Calculated properties

Crystal & Space group & Case & Functional & Theoretical bandgap energy [eV] & experimental value \\
\hline
tetragonal Li$_2$TaNbO$_6$ & P4/mmm & - & PBE0@PBE & 4.25 & - \\
trigonal InBN$_2$ & P3m1 & - & PBE & 0.87 & - \\
orthorhombic MgZnO$_2$ & Pmn2$_1$ & - & GW (G0W0@PBE) & 3.32 & Mg0.5Zn0.5O (alloy): band gap 4.5 eV (film) \\
orthorhombic HfWO$_5$ & Pmn2$_1$ & +1% biaxial strain in the (010) plane, other dimensions held & PBE0@PBE & 2.99 & - \\
rhombohedral Bi$_3$Se$_4$ & R$\bar{3}$m & - & PBE+D3(BJ) & 0.00 & - \\
trigonal CrHf$_4$NbN$_6$ & P$\bar{3}$m1 & +2.4% uniaxial strain along [0001], other dimensions held & PBEsol & 0.00 & - \\
rhombohedral ZrTiO$_4$ & R$\bar{3}$m & - & GLLB-SC & 3.43 & ZrTiO4 (alloy, Pbcn): band gap 3.65 eV (diffuse reflectance at room temperature) \\
tetragonal Na$_3$NbO$_8$ & I$\bar{4}$2m & -2% biaxial strain in the (001) plane & PBE & 2.81 & - \\
W3MoO12 & I4mm & +1% biaxial strain in the (001) plane & PBEsol & 0.32 & - \\
tetragonal Hg$_2$STe & P$\bar{4}$m2 & - & PBE+D3 & 0.00 & - \\
B2 MgSc & Pm$\bar{3}$m & -1.6% uniaxial strain along [110] & PBEsol & 0.00 & - \\
monoclinic Ge$_3$Si$_3$N$_8$ & Pm & -0.5% uniaxial strain along [100] & GLLB-SC & 4.94 & - \\